## orthorhombic GaBAsSb (Pmm2, orthorhombic)
DFT (PBE) results
atomic volume: 21.1 Å3/atom

## rock-salt HfN (Fm-3m)
revPBE results
atomic volume: 11.9 Å3/atom
lab value: volume = 11.53 Å³/atom (diffraction)

## monoclinic Pt$_5$Pd$_2$NiSi$_8$ (Pm, monoclinic), +2.4% [010] uniaxial strain
DFT (PBE) results
atomic volume: 15.0 Å3/atom

## trigonal In$_3$GaSe$_4$ (P3m1, trigonal), (0001) in-plane biaxial strain of +1%
PET-OMAD-S+D3(BJ) (machine-learned potential) results
atomic volume: 26.7 Å3/atom

## cubic Cs$_2$NaCoF$_6$ (Fm-3m, cubic)
DFT (PBEsol) results
atomic volume: 16.2 Å3/atom

## hexagonal Lu$_2$Sc$_2$Si$_3$ (P-6m2, hexagonal), at 8 GPa
MACE-MPA-0 (machine-learned potential) results
atomic volume: 23.0 Å3/atom

## LaLuO3 (P3m1), -1.6% biaxial strain in the (0001) plane
SevenNet-0 (machine-learned potential) results
atomic volume: 14.5 Å3/atom

## tetragonal HfTiO$_4$ (P-4m2, tetragonal), at 5 GPa
MACE-MPA-0 (machine-learned potential) results
atomic volume: 10.4 Å3/atom

## trigonal MnVP$_2$ (P-3m1, trigonal)
DFT (PBE) results
atomic volume: 13.1 Å3/atom

## hexagonal Au$_4$InBi (P-6m2, hexagonal), at 8 GPa
AM05 results
atomic volume: 18.9 Å3/atom

## tetragonal InSc$_2$AlN$_4$ (P-4m2, tetragonal)
DFT (r2SCAN) results
atomic volume: 13.7 Å3/atom

## trigonal Ba$_2$SrSi$_6$ (P-3m1, trigonal)
PET-OMat-S (machine-learned potential) results
atomic volume: 25.0 Å3/atom

## monoclinic MoIrGe$_2$ (P2$_1$, monoclinic), (001) in-plane biaxial strain of -1.6%
DFT (r2SCAN) results
atomic volume: 15.1 Å3/atom

## fcc Cu, (001) in-plane biaxial strain of -1%
DFT (PBEsol) results
atomic volume: 11.2 Å3/atom
lab value: unstrained Cu (Fm-3m): volume = 11.81 Å³/atom (diffraction)

## monoclinic FeCr$_2$Se$_4$ (C2/m, monoclinic), (010) in-plane biaxial strain of +3%
DFT (r2SCAN) results
atomic volume: 16.6 Å3/atom

## cubic NaSr$_2$OsS$_6$ (Fm-3m, cubic), at 3 GPa
DFT (PBE) results
atomic volume: 22.2 Å3/atom

## Ba2ScNbO6 (P4/mmm), -3% biaxial strain in the (001) plane
PET-OMat-S (machine-learned potential) results
atomic volume: 14.0 Å3/atom

## tetragonal WO$_3$ (P4/ncc, tetragonal)
PET-OMAD-S (machine-learned potential) results
atomic volume: 13.7 Å3/atom
lab value: volume = 13.74 Å³/atom (diffraction)

## monoclinic Ge$_3$C (Cm, monoclinic)
DFT (PBE) results
atomic volume: 17.6 Å3/atom

## 3R-MoSe$_2$, (0001) in-plane biaxial strain of +1%
GFN1-xTB (tight binding) results
remark: doubtful: it relaxed to a cell whose proportions differ from the given one's by over 8%
atomic volume: 20.5 Å3/atom

## BaAl2ZrO6 (R32)
DFT (PBEsol) results
atomic volume: 10.8 Å3/atom

## SiSb (P6/mmm)
DFT (PBEsol) results
atomic volume: 22.1 Å3/atom

## orthorhombic In$_2$VPO$_8$ (Amm2, orthorhombic), (001) in-plane biaxial strain of +3.6%
PET-OMAD-S (machine-learned potential) results
atomic volume: 13.4 Å3/atom

## trigonal SnGe$_2$Te$_3$ (P3m1, trigonal)
PET-MAD-S 1.6 (machine-learned potential) results
atomic volume: 29.7 Å3/atom

## PbMgSeTe (R3m)
PET-OMat-S (machine-learned potential) results
atomic volume: 28.2 Å3/atom

## orthorhombic HgSnSeTe (Ima2, orthorhombic)
DFT (LDA) results
atomic volume: 26.4 Å3/atom

## hexagonal WMoSe$_4$ (P-6m2, hexagonal), (0001) in-plane biaxial strain of +1.5%
GFN1-xTB (tight binding) results
atomic volume: 19.9 Å3/atom

## trigonal Ti$_3$Nb$_3$Al$_2$C$_4$ (P-3m1, trigonal)
rev-vdW-DF2 results
atomic volume: 13.1 Å3/atom

## hexagonal HfC (P6$_3$/mmc, hexagonal)
PET-MAD-S 1.6 (machine-learned potential) results
atomic volume: 13.2 Å3/atom

## tetragonal MgZn$_3$O$_4$ (I-42m, tetragonal)
rigid-ion Morse (force field) results
atomic volume: 11.8 Å3/atom

## Zr3N4 (Fd-3m)
DFT (PBE) results
atomic volume: 13.7 Å3/atom
lab value: Zr3N4 (I-43d): volume = 10.94 Å³/atom (diffraction)

## orthorhombic TlInAsBr (Fmmm, orthorhombic), (001) in-plane biaxial strain of +3%
DFT (PBE) results
atomic volume: 32.4 Å3/atom